Simulation summary

We ran r²SCAN+U+rVV10 shifted to the HSE06 gap on NaTl₃Mn₂Cl₈ (P-3m1, trigonal) and found that its direct absorption onset at α = 1 μm⁻¹ is 4.80 eV, its calculated optical absorption onset relative to Eg is 0.03 eV, its direct absorption onset at α = 10 μm⁻¹ is 5.42 eV, its linear absorption coefficient (direct transitions, 589 nm) is 0.00 per μm and its ideal solar cell efficiency η (thickness L = 0.5 μm, direct absorption) is 0.0 %.

We ran r2SCAN on Ce₄Pa₃UN₈ (R-3m, rhombohedral) and found that its ħω_p is 2.40 eV, its rms Fermi velocity ⟨v_F²⟩^(1/2) is 2.42 ×10⁵ m/s, its ρ0λ product is 22.9 ×10⁻¹⁶ Ω m², its lowest Drude plasma frequency is 2.34 eV, its ħω_p (max) is 2.51 eV and its resistivity scaling figure of merit ρλ for the best axis is 21.2 ×10⁻¹⁶ Ω m².

We ran r2SCAN on Ra2InO3F (P4/nmm) and found that its electron density-of-states effective mass is 0.32 m0, its NC (300 K) is 4.5e+18 per cm³, its energy of the next conduction band above the lowest one is 0.39 eV, its hole eff. mass is 0.98 m0, its density of states effective mass of holes is 2.4 m0 and its Nv at 300 K is 9.4e+19 per cm³.

When Cs₂KDyCl₆ (Fm-3m, cubic) is calculated with r²SCAN+rVV10, the minimum dysprosium–chlorine bond distance d_min is 2.61 Å, the minimum potassium–chlorine bond distance d_min is 2.92 Å and the minimum cesium–chlorine bond distance d_min is 3.92 Å.

When C₁₈H₁₇N₃OS (P-1, triclinic) is calculated with r²SCAN+rVV10 shifted to the HSE06 gap, the RI (long-wavelength limit) is 1.87, the electronic part of the relative permittivity (εel) is 3.49, the refractive index n (λ = 589 nm) is 1.94, the long-wavelength birefringence is 0.541, the birefringence (λ = 589 nm) is 0.651 and the νd is 14.

We ran r²SCAN + spin-orbit coupling on Rb2Se5 (P212121) and found that its spin splitting of the valence band is 17 meV, its VB spin-splitting coefficient α is 0.23 eV Å and its spin-orbit-induced spin splitting in the conduction band is 26 meV.

When scheelite-type YAsO₄ is calculated with r2SCAN, the mean atomic volume is 12 Å^3/atom. In experiments on YAsO4 (I41/amd), the volume is 12.40 Å³/atom (diffraction).

We ran r2SCAN on HfZr5In2 (Pbam) and found that its hafnium electric field gradient (Vzz) is -10.2 ×10²¹ V/m², its electric field gradient asymmetry η at the hafnium nucleus is 0.00, its Hf quadrupolar coupling constant CQ (absolute value) is 834 MHz, its highest-frequency Hf NQR line is 179 MHz, its indium electric field gradient (Vzz) is -0.54 ×10²¹ V/m² and its electric field gradient asymmetry η at the indium nucleus is 0.08.

When SnNb₂Te₄ (P2₁/c, monoclinic) is calculated with r²SCAN+rVV10, the elastic constant C46 is 2.0 GPa.

We ran r²SCAN+U on Ra₂LuMoO₆ (Immm, orthorhombic) and found that its Néel transition temperature is 7.3 K, its MFA critical temperature Tc is 10 K, its Weiss temperature is -15 K, its magnon bandwidth is 6.5 meV, its max. magnon speed is 5.4 km s⁻¹ and its slowest magnon speed is 1.2 km s⁻¹.

We ran r2SCAN on La₇Ru₂Ga₂ (Imm2, orthorhombic) and found that its ρλ along the worst axis is 93.7 ×10⁻¹⁶ Ω m².

We ran r2SCAN on In5Ga2Sn2 (C2/m) and found that its spectral reflectance R(λ) at 450 nm is 80 %, its spectral reflectance R(λ) at 550 nm is 80 %, its spectral reflectance R(λ) at 633 nm is 81 % and its spectral reflectance R(λ) at 650 nm is 81 %.

When YCo (R-3m, rhombohedral) is calculated with r²SCAN+rVV10, the average net Bader charge per Y atom is 1.12 e and the average net Bader charge per Co atom is -1.12 e.

We ran r2SCAN on BaAu₆Zn₁₂ (R-3m, rhombohedral) and found that its energy width ΔE of the hyperbolic window is 0.00 eV and its average interband contribution to Im(ε) in the 800–2500 nm range is 47.

We ran r2SCAN on SrBi(BF₄)F₆ (P2₁/c, monoclinic) and found that its shear modulus is 14.0 GPa, its modulus of elasticity in tension is 35.7 GPa, its Poisson's ratio ν is 0.27, its D_calc is 4.24 g cm⁻³, its bulk modulus under hydrostatic loading is 25.5 GPa and its A^U is 0.73.

We ran r²SCAN+U+rVV10 shifted to the HSE06 gap on K₂VBr₄F₂ (I4/mmm, tetragonal) and found that its index of refraction at 589 nm for light polarized perpendicular to the c-axis is 1.98 and its RI at 589 nm (along c) is 1.78.

When Rb₃AgPu₂O₉ (P-3m1, trigonal) is calculated with r²SCAN+U, the plutonium 5f occupation number per atom is 4.7, the centre of gravity of the occupied Pu 5f states with respect to the top of the valence band is -2.37 eV, the oxygen 2p occupation number per atom is 4.6 and the centre of gravity of the occupied O 2p states with respect to the top of the valence band is -2.48 eV.

We ran r2SCAN on KHS3 (P21) and found that its potassium 3p occupation number per atom is 6.0, its centre of gravity of the occupied K 3p states with respect to the top of the valence band is -13.69 eV, its hydrogen 1s occupation number per atom is 0.6, its centre of gravity of the occupied H 1s states with respect to the top of the valence band is -6.41 eV, its sulfur 3p occupation number per atom is 4.4 and its centre of gravity of the occupied S 3p states with respect to the top of the valence band is -3.46 eV.

When CrFe₁₄Ir (Cmmm, orthorhombic) is calculated with r2SCAN, the modulus of the Cr atomic spin moment with SO coupling is 2.78 μ_B, the modulus of the Fe atomic spin moment with SO coupling is 2.81 μ_B, the modulus of the Ir atomic spin moment with SO coupling is 0.71 μ_B and the total spin magnetic moment with spin-orbit coupling is 35.25 μB per formula unit.

We ran r2SCAN on CaYIr2Al (Imm2) and found that its real relative permittivity (n² − k²) at 633 nm is -0.12 and its imaginary part of the dielectric constant at a wavelength of 633 nm is 14.

When Au₅InTe (P4/mmm, tetragonal) is calculated with r2SCAN, the small-sphere absorption in water over the 400–700 nm range is 21 μm²/μm³ and the small-sphere absorption in water over the 700–1350 nm range is 3.7 μm²/μm³.

When Pr₂Zn₁₇ (R-3m, rhombohedral) is calculated with r2SCAN, the wavelength at the reflectance minimum is 650 nm and the reflectivity at the bottom of the spectral dip is 59 %.

When V₂WSe₄S₂ (P3m1, trigonal) is calculated with r²SCAN+rVV10, the formation energy from the elements is -0.8 eV/atom.

When AgInI2 (C2/m) is calculated with r²SCAN+rVV10, the electron band mass is 0.43 m0.